First-principles data

Within r2SCAN, NbIr$_{3}$ (space group #221) is found to have a mean atomic volume of 15.0 Å3/atom. Measurements on it find a volume of 14.75 Å³/atom (diffraction).